DFT results

formula & symmetry & system & measured & theory & remark & result \\
\hline
ZrSn$_2$S$_3$Se$_3$ & P3m1 & - & - & DD-r2SCANH & - & computed minimum direct energy gap 1.871 eV \\
NiPtF$_6$ & R-3 & (10-10) biaxial strain, ε$_∥$ = +1.5%, ε$_⊥$ = 0 & unstrained NiPtF6 (LiSbF6 type, R-3): saturation moment per atom 0.136 μB (4.2 K, magnetization vs 1/H) & PBEsol & - & total magnetic moment per atom 0.25 Bohr magnetons per atom \\
Mo$_2$PtNi & P4/mmm & - & - & r2SCAN+rVV10 & - & cell volume per atom 14.0 Å3/atom \\
Ir$_2$NiAu$_2$ & R-3m & - & - & PBEsol & - & softest optical mode frequency at q = 0 (negative if unstable) 50.81 cm^-1 \\
RbK4AuAs2 & R-3m & - & - & MACE-MPA-0+D3(BJ) (machine-learned potential) & - & bulk modulus 21 GPa \\
Rb$_2$SeBr$_4$ & I4/mmm & (110)-plane biaxial strain: -1% & - & PBEsol+D3(BJ) & - & computed band gap 1.66 eV \\
Ti$_2$ZnN MAX phase & - & +2.4% uniaxial deformation along [1-100] & - & MS0 & - & electronic density of states near the Fermi level (within about 0.2 eV) 0.440 states/eV per atom \\
AgMnO$_2$ & P2/c & in the unit cell of NaMnO$_2$ & - & PBEsol+DMFT & - & highest long-lived on-site d-electron moment in the paramagnetic (PM) phase 3.877 μB; maximum equal-time d-shell moment 3.961 μB \\
ZnCd3S4 & P63mc & - & - & r2SCAN+D3(BJ)-ATM & - & cell volume per atom 23.5 Å3/atom \\
magnesium aluminum oxide spinel & Fd-3m & -1.2% uniaxial deformation along [111] & unstrained MgAl2O4 (Fd-3m): volume 9.45 Å³/atom (diffraction) & r2SCAN+D3(BJ) & - & cell volume per atom 9.3 Å3/atom \\
ZrTiPt$_2$Si$_2$ & P-4m2 & (001) biaxial strain, ε$_∥$ = -4.5%, ε$_⊥$ = 0 & - & PET-OMAD-S (machine-learned potential) & - & energy relative to the unstrained structure 92.90 meV atom⁻¹; avg. in-plane stress (+ = tension) -20.84 GPa \\
Hg$_3$SnSeTe$_3$ & P4/mmm & - & - & LDA & doubtful: it includes the strain energy of another functional's geometry & formation energy from the elements -0.11 eV per atom \\
GaAlSSe$_2$ & Cc & - & - & r2SCAN+rVV10 & doubtful: it includes the strain energy of another functional's geometry & formation energy from the elements -0.91 eV per atom \\
ZrZnIn & P6$_3$/mmc & - & - & PET-OMAD-S (machine-learned potential) & - & softest optical mode frequency at q = 0 (negative if unstable) 61.07 cm^-1 \\
SnSi$_3$Ge$_4$ & R3m & - & - & HSE06 & - & formation energy from the elements 0.07 eV per atom \\
RuCuGa$_2$ & P4/mmm & - & - & GAM & - & cell volume per atom 13.7 Å3/atom \\
Ca$_6$S$_5$Se & C2/m & ε = -3% along [100], all other strain components zero & - & LDA & - & energy relative to the unstrained structure 7.928 meV atom⁻¹; longitudinal stress in uniaxial tension (+) or compression (−) -3.909 GPa \\
BaAg$_2$SiSeS$_3$ & Cm & - & - & PBEsol & - & cell volume per atom 22.9 Å3/atom \\
NiPtAs$_2$ & P-3m1 & - & - & SevenNet-0 (machine-learned potential) & without LO-TO splitting & highest optical phonon frequency at Γ 234 cm^-1 \\
Cs$_2$SrCl$_4$ & I4/mmm & - & - & r²SCAN & without LO-TO splitting & highest optical phonon frequency at Γ 258 cm^-1 \\
beryllia & I4/m & - & BeO (bromellite, P63mc): highest zone-centre phonon 1097 cm⁻¹ (Raman) & PBEsol & without LO-TO splitting & highest optical phonon frequency at Γ 1039 cm^-1 \\
NaHg2GaS4 & I-42m & on the lattice of AgHg2GaS4 & - & BLYP & - & softest optical mode frequency at q = 0 (negative if unstable) 23.92 cm^-1 \\
GaAl4As2N3 & C2 & - & - & PBEsol & - & softest optical mode frequency at q = 0 (negative if unstable) 128.5 cm^-1 \\
ScAl$_2$GaN$_4$ & Pmm2 & - & - & PET-MAD-S 1.6 (machine-learned potential) & - & formation energy from the elements -1.40 eV per atom \\
AlPd$_2$Cu & Fm-3m & - & - & r²SCAN & - & mass density 9.274 g/cc; mean nearest-neighbour distance 2.603 angstrom; unit-cell edge length a 6.012 angstrom; Al-site bond length averaged over the 8 nearest neighbours 2.603 angstrom \\
PbB2Se3S & C2 & - & - & PBEsol & - & cell volume per atom 20.8 Å3/atom \\
YScO4 & Cm & +2% biaxial strain in the (010) plane, other dimensions held & - & SOGGA & - & ε$_∞$ (isotropic average) 4.609; zero-frequency electronic refractive index (directional average) 2.147 \\
FeCoSi$_2$ & C2/m & - & - & LDA & - & total magnetic moment per atom 0.20 Bohr magnetons per atom \\
Ge$_3$S$_2$Se & C2/c & - & - & rev-vdW-DF2 & - & formation energy from the elements -0.38 eV per atom \\
barium zincate & P3$_1$21 & - & - & r2SCAN+SOC & - & computed minimum direct energy gap 2.867 eV \\
defect stannite zinc indium selenide & - & - & a = 5.71, c = 11.449 Å (defect zincblende, MgIn2Te4 type); ZnIn2Se4 (defect chalcopyrite, I-4): density 5.44 g/cm³ & r²SCAN & - & unit-cell edge length a 5.809 angstrom; lattice parameter c 11.44 angstrom; mass density 5.256 g/cc; mean nearest-neighbour distance 2.509 angstrom \\
CaSnTe$_2$ & R-3m & - & - & PET-MAD-S 1.6 (machine-learned potential) & without LO-TO splitting & highest optical phonon frequency at Γ 185 cm^-1 \\